formula; space group; case; method; cell volume per atom [A^3/atom]; measured
Al₅TiZn₂; No. 12; biaxially strained by +2% in the (010) plane; HSE06; 16.6; -
CuO₇S₂; No. 2; -; r2SCAN; 13.5; -
ramsdellite O₂Ti; No. 62; +1.2% [001] uniaxial strain; r2SCAN; 11.4; unstrained O2Ti (Pnma): volume = 11.43 Å³/atom (diffraction)
rock-salt OZn; -; -; HSE06; 9.8; OZn (P63mc): volume = 11.90 Å³/atom (298 K, diffraction)
BrCl₃Cs₂Ge; No. 107; -; PBEsol; 33.9; -
HT-TiPtGe; Pnma; -0.75% biaxial strain in the (001) plane; PET-OMat-S (machine-learned potential); 15.7; -
BaCrFeO₈P₂; No. 146; -; PBEsol; 11.9; -
Ta8NiC4S8; R-3m; -0.5% biaxial strain in the (0001) plane; PBEsol; 14.6; -
Cl₄Cs₂O₂U; No. 12; -; PBEsol; 28.6; volume = 28.39 Å³/atom (20 K, diffraction)
Co₂Cu₇; No. 162; -; PBEsol; 11.1; -
BiInS₂; No. 13; -; PBEsol; 24.6; -
As₃Ba₂Mn₂PRh₂; No. 5; pressure: 1.5 GPa; r2SCAN; 20.1; -
GeNi; No. 198; -; r2SCAN; 12.7; GeNi (Pnma): volume = 13.40 Å³/atom (diffraction)
C7H6ClN3O4S2; P1; +1% biaxial strain in the (001) plane; r²SCAN+D3(BJ)-ATM; 11.4; unstrained C7H6ClN3O4S2 (P1): volume = 11.34 Å³/atom (130 K, diffraction)
C₆H₆N₂O₅; No. 14; pressure: 1 GPa; r²SCAN+rVV10; 9.1; C6H6N2O5 (P21/c) at ambient pressure: volume = 10.14 Å³/atom (150 K, diffraction)
CuLu₃Se₇Si; No. 173; -; PBEsol; 21.4; -
Al₃TaTi₂; No. 65; -; PBEsol; 15.9; -
MgLa2; I4/mmm; at 4.5 GPa; PBEsol; 27.6; -
In2Ga5P7; R3m; +3% uniaxial strain along [0001]; r2SCAN; 22.2; -
KYNi6O8; R-3; -; PBE+U; 11.8; -
Co₂Mg₃Sc₂; No. 12; -0.8% [001] uniaxial strain; r2SCAN; 18.3; -
AgCuNi₈; No. 83; -; PBEsol; 11.1; -
Ca₆In₂O; No. 225; -; vdW-DF3-opt1; 26.3; -
C₄Nb₂TaW; No. 166; ordered, space group R3̄m, 20% unlike pairs; r²SCAN+D3(BJ); 10.9; -